{"formula": "ordered Sn0.25Si0.75O2", "sg": "C2/m", "xc": "WC", "computed smallest valence-to-conduction band gap at the same k-point [eV]": 3.474}
{"formula": "STi", "sg": "P63/mmc", "case": "-1.6% biaxial strain parallel to (10-10)", "xc": "r2SCAN meta-GGA", "remark": "doubtful: the average over energy may be far from the value at the Fermi level itself, and can even change the other way", "near-Fermi-level density of states (DOS, window half-width ≈ 0.2 eV) [states/eV per atom]": 0.619}
{"formula": "ordered InP0.75As0.25", "sg": "P3m1", "case": "uniaxial strain ε = +1.6% along [0001]", "xc": "PET-MAD-S 1.6 (machine-learned potential)", "lowest optical-branch frequency at the BZ center (negative for an imaginary mode) [1/cm]": 42.23}
{"formula": "Al5As3N2", "sg": "I-4m2", "xc": "optB88-vdW", "computed energy gap [eV]": 1.20}
{"formula": "AlCLa2Sr", "sg": "P4/mmm", "xc": "optB86b-vdW", "enthalpy of formation [eV/atom]": -0.08}
{"formula": "inverse Heusler CoFe2Si", "expt.": "a = 5.64 Å (polycrystal, 295 K, powder X-ray diffraction)", "xc": "r2SCAN meta-GGA", "lattice parameter a [Å]": 5.566, "theoretical density [g/cm³]": 7.655, "average distance from each atom to its closest neighbor [Å]": 2.410, "minimum first-shell distance around Fe [Å]": 2.410, "longest Fe bond length in the first coordination shell [Å]": 2.410}
{"formula": "BSe", "sg": "P-3m1", "xc": "CAM-B3LYP", "computed smallest valence-to-conduction band gap at the same k-point [eV]": 7.049}
{"formula": "BeZn2S3", "sg": "Imm2", "case": "at 9 GPa", "xc": "HSE06 hybrid DFT", "computed smallest valence-to-conduction band gap at the same k-point [eV]": 4.195}
{"formula": "8H-SZn", "case": "-2.4% biaxial strain parallel to (10-10)", "xc": "r2SCAN meta-GGA", "E_strained − E_unstrained [meV per atom]": 10.11, "half-trace of the in-plane stress tensor (compression negative) [GPa]": -3.493}
{"formula": "Ba3O9Sc2W", "sg": "P-3m1", "xc": "HISS+SOC", "computed smallest valence-to-conduction band gap at the same k-point [eV]": 4.496}
{"formula": "In2Ni6Sc3Zn", "sg": "Immm", "xc": "r²SCAN+rVV10", "mixing energy relative to ScNi2In and ScNi2Zn in the Fm-3m structure [meV per atom]": 7.541}
{"formula": "AuCNiY2", "sg": "P4/mmm", "xc": "GGA-PBEsol", "bulk modulus B [GPa]": 121}